Calculated properties

compound & symmetry & theory & bulk modulus [GPa] & experimental value \\
\hline
bcc barium & - & PET-OMAD-S (machine-learned potential) & 7 & bulk modulus 9.3 GPa (quoted experiment) \\
rhombohedral Na$_2$Li$_2$TaNb$_3$O$_{12}$ & R3, #146 & MACE-MPA-0 (machine-learned potential) & 93 & - \\
rhombohedral InGaNAs & R3m, #160 & PBE & 67 & - \\
orthorhombic Zr$_2$PtNi & Amm2, #38 & PET-OMat-S (machine-learned potential) & 150 & - \\